{"formula": "γ-magnesium hydride", "sg": "Pbcn, No. 60", "case": "neutral Li interstitial (Liᵢ), 24-site supercell, μ_H at the H-rich limit", "xc": "MACE-MPA-0+D3(BJ) (machine-learned potential)", "defect formation energy [eV]": 0.08}
{"formula": "rhombohedral bismuth triiodide", "case": "two-dimensional crystal, 1 ML", "observed": "bulk BiI3 (R-3): smallest direct gap = 1.96 eV (single crystal, spectroscopic ellipsometry)", "xc": "HSE06+D3(BJ)", "remark": "doubtful: the k-points may have missed a band edge, or a crossing of bands", "theoretical smallest direct gap [eV]": 3.506}
{"formula": "Cr", "case": "(001) film, about 10 Å thick, with Mn for the outermost Cr", "xc": "GGA-PBE", "remark": "doubtful", "mean distance to the nearest neighbour [Å]": 2.481, "height between the outermost atoms [Å]": 8.730, "distance from a replaced site to the nearest atom of the rest of the film [Å]": 2.487}
{"formula": "zirconium pentatelluride", "sg": "Cmcm, No. 63", "xc": "MACE-MPA-0+D3(BJ) (machine-learned potential)", "volume [Å³ per atom]": 32.8}
{"formula": "Sb2Te3", "sg": "R-3m", "case": "sheet, 2 layers", "xc": "PBE+D3(BJ)", "cleavage energy [J/m²]": 0.49}
{"formula": "bismuth disulfide(001) surface", "sg": "C2/m, No. 12", "case": "t_film = 4.4 Å", "observed": "bulk BiS2 (C2/m): optical gap = 1.1 eV (at an unstated temperature, by UV-Vis-NIR spectroscopy)", "xc": "GGA-PBE", "theoretical band gap [eV]": 1.46}
{"formula": "ordered In₀.₂₅Al₀.₇₅N", "sg": "P3m1, No. 156", "case": "neutral N monovacancy (VN) (site 1 of 4), cell size N_atoms = 32", "xc": "revPBE+D3(BJ)", "remark": "doubtful", "net spin moment of the cell [μB]": 0.499, "largest spin moment on one atom [μB]": 0.019}
{"formula": "Mo₃SSe₄Te", "sg": "Cm, No. 8", "xc": "LDA", "remark": "doubtful", "mean electron mass [electron masses]": 0.56}